With GGA-PBEsol, we obtain for ordered In₀.₅Al₀.₅P₀.₅Sb₀.₅ (space group R3m) (under biaxial strain of -2% in the (0001) plane) a calculated electronic band gap of 0.2 eV.

With GGA-PBEsol, we obtain for MgNi₄S₆ (space group R3̄) (uniaxial strain ∥ [0001]: -1.5%, transverse dimensions constant) an electronic density of states near the Fermi level (within about 0.4 eV) of 0.575 states/eV per atom, an elastic strain energy of 2.020 meV atom⁻¹ and a uniaxial stress (tension positive) of -2.813 GPa.

Calculations on θ-tantalum nitride (uniaxial strain ε = +2.4% along [11̄00]) with revPBE yield a mean atomic volume of 11 Å3/atom. Experimentally, unstrained TaN (P-6m2) has a volume of 10.78 Å³/atom (diffraction).

Calculations on MnZnTe₂ (space group R3̄m) (uniaxial strain ε = +1.6% along [0001]) with GGA-PBEsol yield a total magnetic moment per atom of 0.9 μ_B/atom.

Calculations on B2 rhodium aluminide with SCAN yield a formation energy per atom of -1.3 eV/atom. Measurements on RhAl (Pm-3m) find a formation enthalpy of -212.7 kJ/mol (powder, direct synthesis calorimetry).

Calculations on CdS (space group P63mc) (on the lattice of CdSe) with DFT-LDA (remark: without LO-TO splitting) yield a top zone-centre optical mode of 253 cm-1. Experiment gives CdS (F-43m) a highest zone-centre phonon of 246 cm⁻¹ (film, 4.1 nm, 100 K, in situ resonant Raman).

With GGA-PBE, we obtain for La₂TiFeO₆ (space group R3̄) (under biaxial strain of +1% in the (0001) plane) a total magnetic moment per atom of 0.4 μ_B/atom.

Calculations on Fe2CoCu (space group I4/mmm) with GGA-PBEsol yield a mean atomic volume of 11 Å3/atom.

Calculations on NbWCo₄ (space group F4̄3m) with SevenNet-0 (machine-learned potential) yield a shear modulus (VRH average) of 62.01 GPa, an aggregate Young's modulus Y (VRH) of 170.9 GPa, a C11 of 295.0 GPa, a C12 of 203.2 GPa, a C44 of 75.86 GPa and a Hill-averaged Poisson ratio of 0.378.

Calculations on calcite-type manganese carbonate with LDA+U yield a mean atomic volume of 10 Å3/atom. Experiment gives MnCO3 (R-3c) a volume of 10.29 Å³/atom (295 K, diffraction).

With EAM (force field), we obtain for PtCu3 (space group Pm-3m) a mean atomic volume of 12 Å3/atom.

Calculations on InBNP (space group P6̄m2) with PBE+D3(BJ) yield a mean atomic volume of 17 Å3/atom.